DFT results

DFT-r2SCAN run on InLuCsF₇ (Amm2, orthorhombic) finished: E_form = -3.53 eV per atom
DFT-PBEsol run on In3Al2P4Sb (R3m) (remark: without LO-TO splitting) finished: highest-frequency Γ mode without LO–TO splitting = 415 1/cm
DFT-r2SCAN run on MgNi₂Sb (Fm3̄m, cubic) finished: calculated bandgap = 0.00 eV
SevenNet-0 (machine-learned potential) run on Pb₂CGe (Fmm2, orthorhombic) (remark: without LO-TO splitting) finished: highest-frequency Γ mode without LO–TO splitting = 554 1/cm
DFT-r2SCAN run on Rb2AsCl5 (I4mm) finished: calculated Eg (direct) = 3.687 eV
r2SCAN+D3(BJ)-ATM run on Rh₄TiAl₃ (P4/mmm, tetragonal) finished: volume per atom = 13.5 A^3/atom
HISS run on ReRh2 (Immm) finished: calculated bandgap = 0.00 eV
DFT-PBEsol run on Zn₅Au (P6̄2m, hexagonal), external pressure of 10 GPa finished: calculated bandgap = 0.00 eV
r2SCAN+D3(BJ) run on zirconium tritelluride (P2₁/m, monoclinic) finished: E_form = -0.84 eV per atom
rVV10 run on ZnSbO2F (P21/m) finished: volume per atom = 14.2 A^3/atom
DFT (LDA) run on MoCuNi2 (I-4m2) finished: DOS within ~0.2 eV of EF = 1.054 states/eV per atom, mean carrier speed at the Fermi energy = 2.174 10⁵ m/s
r2SCAN+SOC run on Nb₃HfCN₃ (P3m1, trigonal) finished: calculated bandgap = 0.00 eV
DFT-HSE06 run on zinc-blende boron monophosphide (F4̄3m, cubic), uniaxial [001] strain of -0.8% finished: calculated Eg (direct) = 4.260 eV, ΔE vs. the undeformed cell = 0.783 meV atom⁻¹, uniaxial stress (+ tensile, − compressive) = -2.706 GPa; vs experiment: BP (F-43m): smallest direct gap 4.25 eV (film, photo- and electroreflectance)
DFT-HSE06 run on Cu₂HfTi₃ (P4/mmm, tetragonal) finished: DOS within ~0.2 eV of EF = 0.532 states/eV per atom, near-EF spin polarization = 2.20 %, largest single-site spin moment (m_max) = 1.106 μB
DFT-HSE06 run on Ga₂InCa (Cmcm, orthorhombic) finished: calculated bandgap = 0.00 eV
DFT-PBEsol run on Lu₂OSeF₂ (R3̄m, rhombohedral), at the lattice parameters of La₂OSeF₂ finished: lowest optical phonon frequency at Γ (imaginary shown as negative) = -48.71 1/cm
vdW-DF-cx run on ZnIr₃ (Cmmm, orthorhombic) finished: lowest optical phonon frequency at Γ (imaginary shown as negative) = 57.64 1/cm
DFT-HSE06 run on Ag₃Sr₂ (Immm, orthorhombic), at the lattice parameters of Sr₂Pd₃ finished: DOS within ~0.2 eV of EF = 0.392 states/eV per atom
revTPSS run on Ag2GaBS4 (I-4) (remark: doubtful: it includes the strain energy of another functional's geometry) finished: E_form = -0.31 eV per atom
DFT-r2SCAN run on Ca2MoO5 (C2) finished: lowest optical phonon frequency at Γ (imaginary shown as negative) = 164.2 1/cm
DFT-r2SCAN run on InCs₂Sb (Amm2, orthorhombic) finished: volume per atom = 49.8 A^3/atom
DFT-HSE06 run on KCoO2 (P4/nmm), +1% biaxial strain in the (001) plane (remark: not the ground state) finished: volume per atom = 14.7 A^3/atom; vs experiment: unstrained KCoO2 (P4/nmm): volume 14.36 Å³/atom (diffraction)
DFT-r2SCAN run on InGaPAs (Pmm2) finished: E_form = -0.41 eV per atom
DFT-r2SCAN run on In₃AgSr₂ (Cm, monoclinic) finished: average Ag-site bond length (4 nearest neighbors) = 2.934 Å
DD-r2SCANH run on lithium iodide (P3̄m1, trigonal), uniaxial [11̄00] strain of +0.5% finished: calculated Eg (direct) = 6.679 eV; vs experiment: unstrained LiI (rock salt, Fm-3m): band gap 6.1 eV (mostly low-temperature values)
DFT-HSE06 run on MgCa₃ (P6₃/mmc, hexagonal) finished: calculated bandgap = 0.00 eV
HSE06+D3(BJ) run on SbI₃Br₂Cl₆ (P1̄, triclinic), external pressure of 1.5 GPa finished: volume per atom = 28.8 A^3/atom
HISS run on MoRuTi₂N₂ (Imm2, orthorhombic) finished: DOS within ~0.2 eV of EF = 0.226 states/eV per atom
DFT-r2SCAN run on Ni₄LaGe (Cmmm, orthorhombic) finished: λ = 0.379, mean free path le of conduction electrons at 300 K = 4.621 nm
vdW-DF2 run on Al₂RuPt (Fm3̄m, cubic) finished: volume per atom = 14.7 A^3/atom
DFT-PBEsol run on Lu2ScInGaN5 (Imm2) (remark: doubtful) finished: average high-frequency dielectric constant = 9.675, directionally averaged long-wavelength refractive index = 3.111
r2SCAN+D3(BJ)-ATM run on AgScSr₂F₈ (I4/mmm, tetragonal) finished: calculated bandgap = 3.66 eV